According to r²SCAN, LaY3Pt2 (Pmc21) has a (ρλ)_max (worst transport axis) of 40.5 ×10⁻¹⁶ Ω m².

According to r2SCAN+rVV10, Rb2ZrTe3 (P21/c) has a CBM effective mass of 0.59 mₑ.

According to r²SCAN, Nb6FeNi (Pm-3) has a Nb-4d N(E_F) per eV per Nb atom of 0.88, a Fe-3d N(E_F) per eV per Fe atom of 0.73 and a Ni-3d N(E_F) per eV per Ni atom of 1.08.

At the r2SCAN+U level, Sr16Ti8O31 (P-1) shows a net magnetization of 0.0 μB/atom.

At the r²SCAN level, RbSeF5 (Pnma) shows a VB1–VB2 splitting of 0.00 eV.

According to r2SCAN shifted to the HSE06 gap, Gd6CrSi2S14 (P1) has a refractive index extrapolated to infinite wavelength of 2.54, an ε_∞ of 6.43, a refractive index n (λ = 589 nm) of 2.57, an optical birefringence (λ → ∞) of 0.053, a Δn(589 nm) of 0.192 and a direct absorption edge (α = 1 μm⁻¹) of 1.70 eV.

According to r2SCAN+rVV10, the 119Sn Mössbauer resonance in Sn2TeAt2 (R-3m) has a Sn Mössbauer shift δ (w.r.t. CaSnO3 or SnO2) of 3.74 mm/s, a Sn Mössbauer ΔE_Q of -0.03 mm/s, an EFG tensor eigenvalue V_zz for Sn of 0.41 ×10²¹ V/m² and a tin electric field gradient (EFG) asymmetry parameter of 0.00.

At the r2SCAN+U+rVV10 shifted to the HSE06 gap level, K2TlWBr8 (P-1) shows a refractive index extrapolated to infinite wavelength of 2.35, an ε_∞ of 5.54, a refractive index n (λ = 589 nm) of 2.06, an optical birefringence (λ → ∞) of 0.472, a Δn(589 nm) of 0.452 and a direct absorption edge (α = 1 μm⁻¹) of 0.78 eV.

According to r2SCAN+rVV10, BaSrPtAl (R3m) has a R at λ = 450 nm of 53 %, a R at λ = 550 nm of 54 %, a R at λ = 633 nm of 61 % and a R at λ = 650 nm of 61 %.

At the r²SCAN level, Hf6PtSb2 (P-62m) shows a real part of the relative permittivity at 633 nm of -1.7 and an ε_2 at 633 nm of 24.

At the r²SCAN level, Zr2NbIr9 (P4/mmm) shows a reflectance trough wavelength of 700 nm and a dip reflectivity R_dip of 49 %.

According to r²SCAN, α-MgSO4 has an effective electron mass in the a direction of 0.44 mₑ, an effective mass of electrons along the crystallographic b axis of 0.52 mₑ and an effective electron mass in the c direction of 0.57 mₑ.

According to r2SCAN+U, CrSiO3 (C2/c) has an electron DOS mass m_de of 3.1 mₑ, a N_C (300 K) of 1.4e+20 cm^-3, a spacing of the two lowest conduction bands in the spin channel of the CBM of 0.75 eV, a hole eff. mass of 7.3 mₑ, a density of states effective mass of holes of 9.5 mₑ and a 300 K effective density of valence-band states N_V of 7.3e+20 cm^-3.

At the r²SCAN level, LiVO2(TeO3) (P212121) shows a CBM effective mass of 16.00 mₑ.

At the r2SCAN+rVV10 level, Sr4BiSbO (Cmcm) shows a bulk modulus B_0 of 44 GPa.

According to r2SCAN+U, K2CuHgF6 (I4/m) has a mean Bader charge on potassium atoms of 0.90 e, a mean Bader charge on copper atoms of 1.43 e, a mean Bader charge on mercury atoms of 1.30 e and a mean Bader charge on fluorine atoms of -0.76 e.

At the r2SCAN+rVV10 level, YAgNpS4 (Imma) shows an effective mass of electrons along the crystallographic b axis of 1.6 mₑ and an effective electron mass in the a direction of 38 mₑ.

According to r2SCAN+U+rVV10, Na2PbVBr6 (R3) has a formation enthalpy of -1.3 eV atom⁻¹.

At the r2SCAN+rVV10 level, CuGaZrTe3 (P21/m) shows a K/G of 1.81, a longitudinal wave speed c_L of 3.14 km/s, a speed of sound (transverse waves) of 1.77 km/s, an average elastic wave velocity v_m of 1.97 km/s, a θ_D of 196 K and a κ_ph,min of 0.42 W/m-K.

At the HSE06 level, CsBe2UCl8 (R-3) shows a calculated minimum direct band gap of 3.47 eV.

At the r²SCAN level, NbSn5 (Pmma) shows a plasma energy of 3.06 eV, a r.m.s. Fermi speed of 4.55 ×10⁵ m/s, a product of electrical resistivity ρ and carrier mean free path λ of 26.1 ×10⁻¹⁶ Ω m², a minimum plasma frequency of 2.90 eV, a highest plasma frequency ω_p in any direction of 3.33 eV and a figure of merit ρλ along the optimal transport axis of 21.3 ×10⁻¹⁶ Ω m².

According to r²SCAN, CsPtUO6 (Imma) has an EFG tensor eigenvalue V_zz for Cs of 1.52 ×10²¹ V/m², a cesium electric field gradient (EFG) asymmetry parameter of 0.93, a Cs NQCC (absolute value) of 0.126 MHz and a highest nuclear quadrupole resonance frequency of cesium of 0.024 MHz.

At the r²SCAN level, ScV2 (I4/mmm) shows a formation enthalpy of 0.1 eV atom⁻¹.

According to r²SCAN, EuZnAsH (P3m1) has an electron DOS mass m_de of 0.39 mₑ, a N_C (300 K) of 6e+18 cm^-3, a spacing of the two lowest conduction bands in the spin channel of the CBM of 1.82 eV, an energy separation to the opposite-spin conduction band minimum of 0.03 eV, a hole eff. mass of 0.93 mₑ and a density of states effective mass of holes of 0.52 mₑ.

According to r2SCAN+rVV10, Ba12Ga3O4 (Im-3) has a first-neighbor distance r(Ba–O) of 2.74 Å and a first-neighbor distance r(Ba–Ga) of 3.41 Å.

According to r²SCAN, ordered Sr0.5Ca0.5B6 (P4/mmm) has a density of states at the Fermi level of 0.012 per eV per atom.

According to r²SCAN, NaAgS2O3·H2O (Pc) has an electron DOS mass m_de of 0.48 mₑ, a N_C (300 K) of 8.3e+18 cm^-3, an energy separation between the two lowest conduction bands of 0.23 eV, a hole eff. mass of 1.9 mₑ, a density of states effective mass of holes of 3.0 mₑ and a 300 K effective density of valence-band states N_V of 1.3e+20 cm^-3.

At the HSE06 level, TiP4O12 (C2/c) shows a calculated minimum direct band gap of 4.21 eV and a calculated E_g (with SOC) of 4.19 eV.

According to HSE06, AgZnPS4 (I-4) has a calculated minimum direct band gap of 3.68 eV and a calculated E_g (with SOC) of 3.55 eV. Measurements on AgZnPS4 (Pna21) find a band gap of 2.76 eV (powder, optical gap). Measurements on AgZnPS4 (phase not stated) find a band gap of 2.76 eV.

According to r2SCAN+U, BaW2O6 (C2/m) has a mean Bader basin volume V_Bader of Ba of 25.9 Å^3, a mean Bader basin volume V_Bader of W of 10.1 Å^3 and a mean Bader basin volume V_Bader of O of 15.7 Å^3.

According to r2SCAN shifted to the HSE06 gap, Na4BiIn3O8 (R-3m) has a calculated excess of the optical onset over the energy gap of 1.13 eV, a direct absorption edge (α = 10 μm⁻¹) of 3.61 eV, a direct absorption coefficient at 589 nm of 0.00 per μm and a photovoltaic efficiency limit of a 0.5 μm film from direct optical transitions of 0.6 %.

At the r²SCAN level, SrAgGaSn2 (I-4m2) shows an EFG tensor eigenvalue V_zz for Ga of -5.71 ×10²¹ V/m², a gallium electric field gradient (EFG) asymmetry parameter of 0.00, a Ga NQCC (absolute value) of 23.6 MHz, a highest nuclear quadrupole resonance frequency of gallium of 11.8 MHz, an EFG tensor eigenvalue V_zz for Sn of -11.7 ×10²¹ V/m² and a tin electric field gradient (EFG) asymmetry parameter of 0.08.